Crystal, Symmetry, System, Theory, Computed E_g [eV], expt.
FeCo6Pd, P3m1, -, PBEsol, 0.0, -
KHSe3, P-1, "(100) surface, 12.6 Å film", PBEsol, 0.9, -
ThP2S6, P42/m, "(101) surface, 11.3 Å film", HSE06, 3.1, -
Hf2Co3Ge, -, "(10-10) film, about 9 Å thick (on the ordered crystal's own axes), with Mn for the outermost Co", HSE06, 0.0, -
Ta2WC3, I4/mmm, -, HSE03, 0.0, -
RaFAt, #129, -, mBEEF, 4.1, -
CoPt2, #139, -, PBEsol+DMFT, 0.0, -
ScBiO3(001) surface, #14, film 3.8 angstroms in thickness, HISS, 5.7, -
WRh3, P63/mmc, "(10-10) surface, 9.4 Å film", HSE06, 0.0, -
Cs3H2F, #139, -, r2SCAN, 3.0, -
SrTiO3, R-3, "(10-11) surface, 8.9 Å film", HSE06, 4.6, "bulk SrTiO3 (perovskite, Pm-3m): band gap 3.1 eV (indirect)"
Ag2IrCu21, #10, -, PBEsol, 0.0, -
NiAlGe(110) surface, #216, film 5.9 angstroms in thickness, HSEsol, 0.0, -
fluorite NpO2, -, -, r2SCAN, 0.7, "NpO2 (Fm-3m): optical gap 2.85 eV (give or take 0.1, at room temperature, by optical absorption, on an epitaxial film)"
Ca3Mg2Zn2, -, "(100)-oriented film, ~11 Å thick, indexed on the ordered crystal's axes, outermost Mg replaced by In", HISS, 0.0, -
La2Pt2SbP, P3m1, "(11-20) surface, 4.4 Å film", r2SCAN, 0.5, -